Simulation summary

Compound & Symmetry & Functional & Remark & Result & measured \\
\hline
Tl2CdSnSe4 & I-42m & HSE06+D3 & - & unit cell dimension a 7.903 Å; lattice constant c 6.806 Å & a = 8.048, c = 6.857 Å (X-ray diffraction) \\
CaZn2 & Imma & r2SCAN+D4 & - & unit cell dimension a 4.523 Å; lattice parameter b 7.302 Å; lattice constant c 7.408 Å & a = 4.591, b = 7.337, c = 7.667 Å (on the paper's own axes) \\
tetragonal cerium dicarbide & - & PBE & - & unit cell dimension a 3.773 Å; lattice constant c 6.315 Å & a = 3.878, c = 6.488 Å (diffraction) \\
AlB2-type TaB2 & P6/mmm & optB88-vdW & - & unit cell dimension a 3.094 Å; lattice constant c 3.351 Å & a = 3.088 Å (AlB2 type, X-ray diffraction) \\
L12 Cu3Pt & - & PBE0 & - & unit cell dimension a 3.711 Å & a = 3.68 Å (cP4) \\
vulcanite copper(II) telluride & - & r2SCANh & - & unit cell dimension a 3.205 Å; lattice parameter b 4.042 Å; lattice constant c 7.331 Å & a = 3.1, b = 4.02, c = 6.86 Å (diffraction, on the paper's own axes) \\
klockmannite copper monoselenide & - & OFR2 & - & unit cell dimension a 3.962 Å; lattice constant c 17.203 Å & a = 3.94, c = 17.25 Å (klockmannite, approximately B18 type, subcell; superstructure a'=12a) \\
B2 CoHf & - & r2SCAN0 & - & unit cell dimension a 3.210 Å & a = 3.165 Å (primitive cubic, powder, mechanically alloyed) \\
spodumene (AlLiO6Si2) & - & r2SCAN+rVV10 & - & unit cell dimension a 9.463 Å; lattice parameter b 8.362 Å; lattice constant c 5.210 Å; lattice angle β 110.32 degrees & a = 9.474, b = 8.39, c = 5.219 Å (powder, 295 K, X-ray diffraction, on the paper's own axes) \\
NH4Cl & P-43m & BEEF-vdW & - & unit cell dimension a 3.950 Å & - \\
CsCl-type thallous bromide & Pm-3m & optB86b-vdW & - & unit cell dimension a 3.963 Å & a = 3.97 Å (CsCl type, 298 K) \\
ErPdBi & F-43m & LAK & - & unit cell dimension a 6.774 Å & a = 6.595 Å (300 K, powder X-ray diffraction) \\
Cs3Bi2Br9 & P-3m1 & r2SCAN+rVV10 & - & unit cell dimension a 7.896 Å; lattice constant c 9.798 Å & a = 7.967, c = 9.842 Å (layered vacancy-ordered perovskite, 300 K, powder XRD) \\
pyrite iron disulphide & - & revPBE & - & unit cell dimension a 5.434 Å & a = 5.428 Å (pyrite, X-ray diffraction) \\
mercury dichloride (HgCl2) & Pnma & LDA & - & unit cell dimension a 12.305 Å; lattice parameter b 5.724 Å; lattice constant c 4.161 Å & a = 12.735, b = 5.963, c = 4.325 Å (diffraction, on the paper's own axes) \\
SrMn2As2 & P-3m1 & RPBE & - & unit cell dimension a 4.307 Å; lattice constant c 7.359 Å & a = 4.306, c = 7.315 Å (X-ray diffraction) \\
HgIn2Te4 & I-42m & HSE06+D3 & - & unit cell dimension a 6.116 Å; lattice constant c 12.419 Å & a = 6.186, c = 12.37 Å (defect stannite) \\
lead chromate (PbCrO4) & P2_1/c & LAK & - & unit cell dimension a 6.919 Å; lattice parameter b 7.499 Å; lattice constant c 8.881 Å; lattice angle β 127.79 degrees & b = 7.434 Å (290 K, time-of-flight neutron powder diffraction, on the paper's own axes) \\
L12 TaRh3 & Pm-3m & vdW-DF-cx & - & unit cell dimension a 3.852 Å & a = 3.86 Å (diffraction) \\
CoNb2O6 & Pbcn & r2SCAN+rVV10 & - & unit cell dimension a 14.064 Å; lattice parameter b 5.700 Å; lattice constant c 5.019 Å & a = 14.134, b = 5.702, c = 5.038 Å (orthorhombic columbite, 2.5 K, Pbcn setting, diffraction, on the paper's own axes) \\
Li2PbGeS4 & I-42m & rVV10 & - & unit cell dimension a 6.546 Å; lattice constant c 7.990 Å & a = 6.522, c = 7.76 Å \\
orthorhombic lanthanum orthoferrite & - & PBE & - & unit cell dimension a 5.653 Å; lattice parameter b 7.889 Å; lattice constant c 5.555 Å & a = 5.562, b = 7.852, c = 5.554 Å (powder XRD, on the paper's own axes) \\
corundum-type Mg4O9Ta2 & - & r2SCAN+rVV10 & - & unit cell dimension a 5.143 Å; lattice constant c 13.985 Å & a = 5.165, c = 14.046 Å (diffraction) \\
spinel MnCr2S4 & Fd-3m & LDA & - & unit cell dimension a 9.691 Å & a = 10.06 Å (spinel) \\
GeK4P4S12 & C2/c & B3LYP & it relaxed far from the starting structure & unit cell dimension a 13.702 Å; lattice parameter b 8.331 Å; lattice constant c 24.596 Å; lattice angle β 104.44 degrees & - \\
AsSe2Tl & P2_1/c & revPBE+D3 & - & unit cell dimension a 6.183 Å; lattice parameter b 23.270 Å; lattice constant c 12.105 Å; lattice angle β 106.25 degrees & - \\
bismuth telluride chloride (BiTeCl) & P6_3mc & HSE06+D3 & - & unit cell dimension a 4.204 Å; lattice constant c 12.214 Å & a = 4.245, c = 12.399 Å (hexagonal layered low-pressure phase, single crystal, single-crystal XRD) \\
fluorite-type strontium chloride & - & RPBE & - & unit cell dimension a 7.182 Å & a = 6.99 Å (CaF2 type) \\
tetragonal thallium monosulfide & I4/mcm & r²SCAN & - & unit cell dimension a 7.876 Å; lattice constant c 6.900 Å & a = 7.77, c = 6.79 Å \\
rutile ferrous fluoride & - & MS2 & - & unit cell dimension a 4.670 Å; lattice constant c 3.331 Å & a = 4.697, c = 3.309 Å (rutile) \\
lithium thiogermanate (Li4GeS4) & Pnma & PBE0 & - & unit cell dimension a 14.033 Å; lattice parameter b 7.735 Å; lattice constant c 6.167 Å & a = 14.034, b = 7.755, c = 6.15 Å (diffraction, on the paper's own axes) \\
CdCs2Ge3Se8 & P2_12_12_1 & HSE06 & - & unit cell dimension a 7.845 Å; lattice parameter b 13.757 Å; lattice constant c 17.982 Å & a = 7.705, b = 12.682, c = 17.821 Å (293 K, diffraction, on the paper's own axes) \\